formula	symmetry	functional	volume per atom [Å³ per atom]	experimental value
BClH4Na2O4	P4/nmm, No. 129	r2SCAN	10	volume 10.64 Å³/atom (diffraction)
HgAl2Te4	I-4	r²SCAN+rVV10	32	-
CrN (chromium(III) nitride)	P-6m2, No. 187	r2SCAN	8	CrN (Fm-3m): volume 8.92 Å³/atom (diffraction)
Cu3TaTeSe3	R3m	r2SCAN	24	-